Li₂Ga intermetallic (P-62m) / DFT (PBEsol) / formation energy per atom -0.24 eV per atom [experiment: Li2Ga (Cmcm): formation enthalpy -73.8 kJ/mol (by direct reaction calorimetry)]
Pb3Ge5 (Pm) / DFT (PBE) (remark: doubtful: it includes the strain energy of another functional's geometry) / formation energy per atom 0.20 eV per atom
CsInPb₂F₆ (cesium indium lead fluoride) (R3) / DFT (PBE) / formation energy per atom -2.30 eV per atom
LaYAl₂O₆ (lanthanum yttrium aluminum oxide) (I-42m) / AM05 (remark: doubtful: it includes the strain energy of another functional's geometry) / formation energy per atom -3.45 eV per atom
HfSeTe (P-6m2) / r2SCAN meta-GGA (remark: doubtful: it includes the strain energy of another functional's geometry) / formation energy per atom -1.05 eV per atom
WVS4 (P-6m2) / DFT (PBEsol) (remark: doubtful: it includes the strain energy of another functional's geometry) / formation energy per atom -1.03 eV per atom
CoVO2F4 (P31) / PBE+U / formation energy per atom -2.30 eV per atom
VMoN2 (P-3m1) / DFT (PBEsol) / formation energy per atom -0.99 eV per atom
LiSn2As2 (R-3m) / DFT-LDA / formation energy per atom -0.29 eV per atom
ordered InSe₀.₈₇₅S₀.₁₂₅ (P3m1) / DFT-LDA (remark: doubtful: it includes the strain energy of another functional's geometry) / formation energy per atom -0.50 eV per atom
Ir₂ZnGa₂ intermetallic (I4/mmm) / DFT (PBE) / formation energy per atom -0.11 eV per atom
Sc₂Ga₂As₃N (I4/mmm) / r2SCAN meta-GGA / formation energy per atom -0.74 eV per atom
TaBiV₂O₁₀ (tantalum bismuth vanadium oxide) (Pm) / DFT (PBEsol) (remark: doubtful: it includes the strain energy of another functional's geometry) / formation energy per atom -1.98 eV per atom
ZrSn₂S₆ (zirconium tin sulfide) (P-3m1) / rev-vdW-DF2 / formation energy per atom -0.91 eV per atom
AgInCl₂ (silver indium chloride) (R-3m) / PET-MAD-S 1.6 (machine-learned potential) / formation energy per atom -0.76 eV per atom
CoAgSi₂ (cobalt silver silicide) (Pmn2₁) / DFT (PBEsol) / formation energy per atom -0.05 eV per atom
MgEu₅Sb₃ (magnesium europium antimonide) (P6₃/mcm) / PBE+U / formation energy per atom -0.82 eV per atom
Cd₂AsCl (R3m) / PET-OMAD-S (machine-learned potential) / formation energy per atom -0.32 eV per atom
Co₂NBr (P3m1) / DFT (PBE) (remark: doubtful) / formation energy per atom 0.23 eV per atom
NiAl₃ intermetallic (C2/m) / r2SCAN meta-GGA (remark: doubtful: it includes the strain energy of another functional's geometry) / formation energy per atom -0.23 eV per atom [experiment: NiAl3 (ε, Pnma): formation enthalpy -152 kJ/mol (298 K)]
MgFeAs₂O₇ (C2) / PBE+U / formation energy per atom -2.00 eV per atom
CuAlNCl (R3m) / PBE+D3(BJ) / formation energy per atom -0.03 eV per atom
KSb₂ (potassium antimonide) (C2/m) / r2SCAN meta-GGA / formation energy per atom -0.40 eV per atom
Be₃La₂P₄ (beryllium lanthanum phosphide) (P-6m2) / AM05 / formation energy per atom -0.61 eV per atom